| Formula | Space group | Case | expt. | Theory | Remark | Result |
|---|---|---|---|---|---|---|
| WMoTe4 | P-6m2 | - | - | optB88-vdW | - | formation enthalpy -0.07 eV/atom |
| PbCdSSe | P6_3mc | - | - | PET-OMat-S (machine-learned potential) | - | average volume per atom 29.8 Å^3/atom |
| YSc2In2N5 | Cmcm | - | - | DFT (r2SCAN) | - | directional harmonic mean hole mass ⟨1/mh*⟩⁻¹ 0.394 m0; energy relative to the I4mm ordering -1.230 meV per atom |
| InGaS2 | P3m1 | on the lattice of InGaSe2 | - | PBE+D3(BJ) | - | average nearest-neighbor distance 2.494 Å; average distance from the S site to its 3 nearest neighbors 2.494 Å |
| Ga3P2Sb | P3m1 | -3% biaxial strain in the (0001) plane, other dimensions held | Ga3P2Sb (alloy, F-43m): band gap 1.7 eV (film, spectroscopic ellipsometry) | DFT (r2SCAN) | - | calculated energy band gap 0.25 eV |
| Na2Hf2O5 | P4/mmm | - | - | AM05 | doubtful: it includes the strain energy of another functional's geometry | formation enthalpy -2.71 eV/atom |
| ScNi5 | P6/mmm | uniaxial strain ε = -2.4% along [0001] | - | DFT (PBEsol) | - | net spin moment 0.26 Bohr magnetons per atom |
| InGaAlP3 | Cc | - | - | PBE+D3(BJ) | - | directional harmonic mean hole mass ⟨1/mh*⟩⁻¹ 0.234 m0 |
| NaCuCdTe2 | P-4m2 | - | - | SCAN | - | average volume per atom 28.1 Å^3/atom |
| rock-salt TiN | Fm-3m | +1.5% biaxial strain in the (001) plane | - | MEAM (force field) | without LO-TO splitting | highest-frequency Γ mode without LO–TO splitting 500 cm-1 |
| tetragonal SrTiO3 | - | [001] axis strained by +2%, remaining dimensions unchanged | unstrained SrTiO3 (cubic perovskite, Pm-3m): highest zone-centre phonon 546 cm⁻¹ (earlier experimental reports) | DFT (r2SCAN) | without LO-TO splitting | highest-frequency Γ mode without LO–TO splitting 809 cm-1 |
| MgZn2O3 | Imm2 | uniaxial strain ε = -1.2% along [001] | - | DFT (PBEsol) | - | largest O–ligand distance in the first coordination shell 1.980 Å; mean transverse strain ε_trans 0.513 % |
| Sn3Si | P-4m2 | - | - | DFT (PBEsol) | - | average volume per atom 30.7 Å^3/atom |
| InAl2N3 | P3m1 | - | - | HSE06@PBE | - | calculated Eg^dir 1.660 eV |
| KLaTi2O6 | Pmm2 | +3.6% shear strain between [001] and [010] | - | DFT (PBE) | doubtful | directional harmonic mean hole mass ⟨1/mh*⟩⁻¹ 1.163 m0 |
| SnMoO4 | Cmmm | ε_biax = +0.5% in the (001) plane | - | DFT (PBE) | - | a-axis lattice constant 6.771 Å; lattice constant b 6.790 Å; c-axis lattice parameter 3.212 Å; crystal density 6.268 g/cm^3; average nearest-neighbor distance 2.053 Å; shortest Sn–X distance (X in the first shell) 2.099 Å |